DFT results

formula	symmetry	system	theory	remark	result	expt.
tetragonal Ni₂B	#140	at 1.5 GPa	PBEsol	-	lowest zone-center optical phonon frequency (negative if imaginary) 161.4 1/cm	-
orthorhombic Li₂O	#62	+0.5% uniaxial strain along [010]	r2SCAN	without LO-TO splitting	top zone-centre optical mode 685 1/cm	unstrained Li2O (antifluorite, Fm-3m): highest zone-centre phonon 520 cm⁻¹ (powder, Raman spectroscopy)
tetragonal In₄Sn₂TeS	#82	-	r2SCAN	-	average volume per atom 33.7 A^3/atom	-
monoclinic BaIn₂O₄	#11	-	r²SCAN+D3(BJ)	-	hole conductivity effective mass (directional harmonic mean) 1.477 m₀	-
hexagonal NbCoGe	#186	-	SOGGA11	-	average volume per atom 15.2 A^3/atom	-
orthorhombic SnSiO₄	#65	+1% uniaxial strain along [001]	PET-OMat-S (machine-learned potential)	-	Tr(κL)/3 at room temperature 19.52 W/(m K); κl,avg (300 K, no isotope scattering) 20.19 W/(m K)	-
monoclinic K₂NaH₂F	#8	+2.4% biaxial strain in the (001) plane, other dimensions held	GW (G0W0 from r²SCAN)	-	computed band gap 6.00 eV	-
monoclinic MoP₄	#15	-	PBEsol	-	a-axis length 5.293 Å; length of lattice vector b 11.12 Å; c-axis lattice parameter 5.777 Å; D_calc 4.587 g/cm³; average nearest-neighbor distance ⟨dNN⟩ 2.239 Å; β (conventional cell) 110.5 °	a = 5.313, b = 11.139, c = 5.82 Å (on the paper's own axes)
rhombohedral CrO₂	#160	-	HSE06+D3(BJ)	-	average volume per atom 9.3 A^3/atom	CrO2 (P42/mnm): volume 9.50 Å³/atom (diffraction)
orthorhombic CN	#58	-	PBEsol	without LO-TO splitting	top zone-centre optical mode 1328 1/cm	CN (Pbca): highest zone-centre phonon 2340 cm⁻¹ (20 K, Raman spectroscopy)
rhombohedral Cd₂Zn₃SSe₄	#160	-	PET-OMat-S (machine-learned potential)	-	formation energy per atom -0.67 eV atom⁻¹	-
TiAl3-type TaPd₃	-	-	HSE06	-	average volume per atom 15.1 A^3/atom	volume 15.01 Å³/atom (diffraction)
tetragonal Li₂KI₃	#115	at 4 GPa	PBEsol+D3(BJ)	-	average volume per atom 27.5 A^3/atom	-
monoclinic Cd₂P₂O₇	#12	-	HSE06	-	CBM effective mass 0.43 m₀	-
rhombohedral Cd₃Zn₄S₇	#160	-	LDA	-	average volume per atom 21.0 A^3/atom	-
tetragonal Al₄CO₄	#82	-	PBEsol	without LO-TO splitting	top zone-centre optical mode 824 1/cm	-
rhombohedral MgZnAl₄O₈	#160	-	r2SCAN	-	D_calc 4.122 g/cm³; average nearest-neighbor distance ⟨dNN⟩ 1.864 Å; a-axis length 5.687 Å; c-axis lattice parameter 14.05 Å; d_avg (Al site to first-shell neighbours) 1.905 Å	-
Y3PdNiCuAl3	P-6	-	PET-OMat-S (machine-learned potential)	-	C44 51.44 GPa; νH 0.361; aggregate compressional wave velocity VP 4.652 km s⁻¹; transverse elastic wave velocity in the polycrystal 2.172 km s⁻¹; Debye temperature from elastic constants 271.9 K	-
α-V₂O₅	-	+0.5% biaxial strain in the (001) plane	HSE06	-	computed minimum direct band gap 3.704 eV	unstrained V2O5 (Pmmn): smallest direct gap 2.3 eV (powder, diffuse reflectance)
rhombohedral CuMoF₆	#148	-	HSE06	doubtful	net spin moment 0.12 μB/atom	-
cubic CaNbO₃	-	-	HSE06	without LO-TO splitting	top zone-centre optical mode 659 1/cm	-
tetragonal LaZn₂Al₂	#139	-	PBEsol	-	phonon contribution to the basal-plane electrical resistivity at room temperature 11.50 μΩ cm; phonon resistivity ρph parallel to c at room temperature 24.57 μΩ cm; electron-phonon coupling constant λ 0.261; electron mean free path at room temperature 13.44 nm	-
GeAs2Te4	R-3m	+1.2% biaxial strain in the (0001) plane	rVV10	-	average volume per atom 29.5 A^3/atom	-
trigonal LiRuF₆	#149	+2.4% biaxial strain in the (0001) plane	LDA	-	largest local spin magnetic moment μ_spin 1.485 μB	-